Computed values

## Sc$_2$WB$_6$ [#166], temperature: 600, bands: hse06, doping: 20
r2SCAN's bands fitted to HSE06's (with spin-orbit coupling) results
band gap E$_g$ used in the calculation (HSE06 including spin–orbit interaction, overlap counted as negative): -0.89 eV

## Rb4Cu6O5 [P31m]
r2SCAN+U results
κ$_{ph}$ ∥ c (300 K, BTE, r2SCAN with Hubbard U): 0.42 W/m·K
MFP above which phonons contribute half of κ$_L$ at 300 K from the Boltzmann transport equation with r²SCAN+U: 4.6 nm
r2SCAN+U BTE mean phonon thermal conductivity at 300 K neglecting phonon-isotope scattering: 0.55 W/m·K
Γ$_{4ph}$/Γ$_{total}$ of heat-carrying phonons at 300 K (r2SCAN+U, BTE): 22.0 %

## (001)-oriented K$_2$AgAu$_2$ surface [#71]
PBEsol results
work function: 1.6 eV

## GeV$_2$O$_6$ [#12]
r2SCAN+U results
K$_0$: 190 GPa

## Ca$_3$Al$_2$N$_4$ [#15]
r2SCAN results
κ$_L$ along the highest-κ direction at 300 K (r2SCAN, BTE): 6.71 W/m·K

## V$_2$Mo$_3$O$_{14}$ [#1]
r2SCAN+U results
ε$_∞$: 5.42
frequency of the lowest-lying optical mode: 30 cm⁻¹
highest Γ-point phonon frequency including LO–TO splitting: 1066 cm⁻¹
largest principal component of the Born dynamical charge on molybdenum: 10.43 e
highest principal index of refraction: 2.57

## Y$_2$AlTe$_2$Cl$_5$ [#12]
HSE06 results
calculated minimum direct energy gap: 3.18 eV

## Hf$_3$RuOs$_2$ [#123]
r2SCAN results
calculated bandgap energy: 0.0 eV

## monoclinic CeAlBO5 [C2/c]
r2SCAN results
enthalpy of formation: -3.2 eV/atom

## BiB3O6 [Pca21]
r2SCAN results
rigidity modulus: 115 GPa
modulus of elasticity: 274 GPa

## Ba$_3$Cu$_2$Sn$_2$Se$_8$ [#43]
HSE06 results
calculated bandgap energy: 2.1 eV

## CuBe$_3$CoO$_5$ [#160], temperature: 300
r2SCAN+U results
κ$_{ph}$ ∥ c (300 K, BTE, r2SCAN with Hubbard U): 40.95 W/m·K

## SiS$_2$ [#14]
r2SCAN+rVV10 results
rigidity modulus: 11 GPa
modulus of elasticity: 28 GPa

## BiSnTe$_4$ [#164]
r2SCAN results
net spin moment: 0.0 μB/atom

## ZrTa2N [P4/nmm], (001) surface
r2SCAN results
surface energy: 1.9 J m-2

## CrO$_2$ [#87]
r2SCAN results
K$_0$: 134 GPa
lab value: CrO2 (P42/mnm): bulk modulus 235 GPa (powder, high-pressure X-ray diffraction)

## BaMgO$_2$ [#152]
r2SCAN, for one domain at 0 K results
unsigned longitudinal piezoelectric modulus d in the c direction: 0.0 pC/N

## NaCl-type HgTe
Meep, on r2SCAN+rVV10 results
extinction ratio of the wire grid at 248 nm: 15.7 dB
transmission of the wire grid at 248 nm: 42 %

## Rb$_2$GeCl$_6$ [#225]
r2SCAN+rVV10 results
enthalpy of formation: -1.7 eV/atom

## Ge$_2$Si$_5$As [#164]
HSE06 results
calculated bandgap energy: 0.7 eV

## NiPtO$_4$ [#91], temperature: 300, grain: 50
r2SCAN+U results
r2SCAN+U Boltzmann-transport lattice thermal conductivity κ$_l$ along the highest-κ direction at 300 K: 52.93 W/m·K
r2SCAN+U BTE mean phonon thermal conductivity at 300 K neglecting phonon-isotope scattering: 54.09 W/m·K
Γ$_{4ph}$/Γ$_{total}$ of heat-carrying phonons at 300 K (r2SCAN+U, BTE): 2.0 %
MFP above which phonons contribute half of κ$_L$ at 300 K from the Boltzmann transport equation with r²SCAN+U: 247.4 nm
BTE-calculated LTC along the a axis at 300 K using r2SCAN+U: 50.77 W/m·K
lattice thermal conductivity along the b axis at 300 K (BTE, r2SCAN+U): 50.77 W/m·K

## BaPr$_2$Cu$_2$ [#65]
r2SCAN+rVV10 results
K$_0$: 21 GPa

## Ca9MnO8(AsO4)2 [R-3m]
r2SCAN+U+rVV10 results
remark: the magnetic order is undecided
maximum local moment m$_{max}$: 2.73 μB
E(lowest non-FM order) − E(FM): 0.0 meV per magnetic atom

## Ti$_5$V$_2$O$_{13}$ [#2]
r2SCAN+U results
atomic volume: 10 Å³ per atom

## (110)-oriented ordered GaSb$_{0.5}$As$_{0.5}$ surface [#31]
r2SCAN results
surface energy: 0.5 J m-2

## (331)-oriented ScMgZn$_2$ surface [#225]
r2SCAN results
work function: 3.9 eV

## ThIrSb [#216]
r2SCAN results
K$_0$: 129 GPa

## NaLi7Mg4Cd4Bi8 [Cm]
r2SCAN+rVV10 results
rigidity modulus: 21 GPa
modulus of elasticity: 53 GPa

## IrTe$_3$ [#204]
r2SCAN+rVV10 results
enthalpy of formation: 0.0 eV/atom

## CaPtSn$_2$O$_6$ [#65], temperature: 300
Boltzmann equation in r2SCAN results
mean relative spectral width of the phonon modes at 300 K from Boltzmann transport theory at the r²SCAN level: 1.21 %
relative coherence contribution to the lattice thermal conductivity at 300 K (BTE, r2SCAN): 1.29 %

## RbCu$_2$NbTe$_4$ [#40]
r2SCAN+rVV10 results
enthalpy of formation: -0.6 eV/atom

## Al6TeO12 [P-31c], (11-21) surface
r2SCAN results
surface energy: 1.8 J m-2